Computed values

Compound & Space group & Case & Theory & Cell volume per atom [Å³ per atom] & lab value \\
\hline
Ag$_{2}$VPO$_{6}$ & C2/m & external pressure of 6 GPa & DFT (PBEsol) & 11.2 & Ag2VPO6 (C2/m) at ambient pressure: volume 12.33 Å³/atom (diffraction) \\